{"formula": "L12 TiCo₃", "sg": "No. 221", "xc": "PET-OMat-S (machine-learned potential)", "average volume per atom [Å^3/atom]": 11.4, "experiment": "volume = 11.80 Å³/atom (diffraction)"}
{"formula": "chalcopyrite-type CuPN₂", "case": "-0.8% biaxial strain in the (110) plane", "xc": "HSE06", "calculated smallest direct gap [eV]": 3.647}
{"formula": "YSc₂InN₄", "sg": "No. 99", "case": "+1.5% biaxial strain in the (001) plane", "xc": "PET-OMAD-S+D3(BJ) (machine-learned potential)", "average volume per atom [Å^3/atom]": 12.3}
{"formula": "KCa2TaO5", "sg": "Immm", "xc": "HSE06", "remark": "doubtful", "directional harmonic mean hole mass ⟨1/m_h*⟩⁻¹ [m_e]": 1.960}
{"formula": "Au₂Pt", "sg": "No. 71", "xc": "r2SCAN", "volumetric mass density [g/cm^3]": 19.52, "average nearest-neighbor distance ⟨d_NN⟩ [angstrom]": 2.847, "a-axis lattice constant [angstrom]": 2.865, "lattice parameter b [angstrom]": 4.063, "cell length c [angstrom]": 8.607, "mean bond length between the Au site and its 12 nearest neighbours [angstrom]": 2.871}
{"formula": "rock-salt CsF", "xc": "WC", "electron band mass [m_e]": 0.41}
{"formula": "Mg2CdO3", "sg": "P42/mmc", "xc": "r2SCANh", "calculated smallest direct gap [eV]": 2.587}
{"formula": "Ba2Au2CoO2Se2", "sg": "I4/mmm", "xc": "mBEEF", "remark": "doubtful: it includes the strain energy of another functional's geometry", "E_f [eV atom⁻¹]": -1.26}
{"formula": "Ag₂ZnTiS₄", "sg": "No. 82", "xc": "r2SCAN+SOC", "directional harmonic mean hole mass ⟨1/m_h*⟩⁻¹ [m_e]": 1.072}
{"formula": "NbPt₂Cu", "sg": "No. 123", "xc": "HISS", "calculated E_gap [eV]": 0.00}
{"formula": "KAcPb₂Se₄", "sg": "No. 139", "xc": "r2SCAN", "electron band mass [m_e]": 0.18}
{"formula": "CoCuAl₂", "sg": "No. 123", "xc": "WC", "average DOS within approximately ±0.2 eV of the Fermi level [states/eV per atom]": 0.525, "avg. Fermi velocity v_F [10⁵ m/s]": 4.750}
{"formula": "BaScPt2Zn", "sg": "I-4m2", "xc": "PBEsol", "average DOS within approximately ±0.2 eV of the Fermi level [states/eV per atom]": 0.590, "G_H [GPa]": 26.04, "Young's modulus (Voigt–Reuss–Hill average) [GPa]": 70.98, "c11 [GPa]": 111.4, "c12 [GPa]": 64.84, "c13 [GPa]": 75.18}
{"formula": "Ti4Ni3PtGe4", "sg": "P-43m", "xc": "LDA", "remark": "doubtful: it includes the strain energy of another functional's geometry", "TiPtGe–TiNiGe mixing energy (F4̄3m endmembers as reference) [meV/atom]": 19.52}
{"formula": "CsMg₄PAs₂", "sg": "No. 123", "case": "at 1.5 GPa", "xc": "MACE-MPA-0 (machine-learned potential)", "lowest zone-center optical phonon frequency (negative if imaginary) [cm-1]": 47.80}
{"formula": "ordered In₀.₂₅Ga₀.₇₅P₀.₇₅As₀.₂₅", "sg": "No. 160", "case": "-1.5% biaxial strain in the (0001) plane", "xc": "evGW@r2SCAN", "calculated smallest direct gap [eV]": 1.417}
{"formula": "HfTiGe4", "sg": "Amm2", "case": "+1.2% biaxial strain in the (001) plane", "xc": "PBEsol", "lowest zone-center optical phonon frequency (negative if imaginary) [cm-1]": 90.16}
{"formula": "VW", "sg": "Cmme", "xc": "PBEsol", "speed of sound (shear waves, polycrystal) [km s⁻¹]": 2.847, "Debye temperature from elastic constants [K]": 389.9}
{"formula": "Mn₂FeZn", "sg": "No. 123", "xc": "r2SCAN", "remark": "doubtful: it relaxed to a cell whose proportions differ from the given one's by over 8%", "magnetization M [μB/atom]": 2.48}
{"formula": "Al5As2Sb3", "sg": "R3m", "case": "on the lattice of Ga5As2Sb3", "xc": "r2SCAN", "remark": "without LO-TO splitting", "highest Γ-point phonon frequency [cm-1]": 375}
{"formula": "K2ScInI4Br2", "sg": "P-1", "xc": "PBEsol", "remark": "doubtful", "electron band mass [m_e]": 0.89}
{"formula": "rock-salt ZrN", "sg": "Fm-3m", "case": "-3% uniaxial strain along [111]", "xc": "vdW-DF3-opt1", "average DOS within approximately ±0.2 eV of the Fermi level [states/eV per atom]": 0.318, "avg. Fermi velocity v_F [10⁵ m/s]": 10.19, "elastic strain energy [meV/atom]": 11.06, "uniaxial stress (tension positive) [GPa]": -9.691}
{"formula": "KNa₂BiBr₆", "sg": "No. 146", "case": "+1.6% biaxial strain in the (0001) plane, other dimensions held", "xc": "HSE06", "calculated E_gap [eV]": 4.49}
{"formula": "RbYS2", "sg": "R-3m", "case": "at 2 GPa", "xc": "PET-OMAD-S (machine-learned potential)", "average κ_L at 300 K [W m-1 K-1]": 5.436, "κ_L perpendicular to c at 300 K [W m-1 K-1]": 5.984, "c-axis κ_lat at 300 K [W m-1 K-1]": 4.340, "mean κ_lat of the monoisotopic crystal at T = 300 K [W m-1 K-1]": 5.498}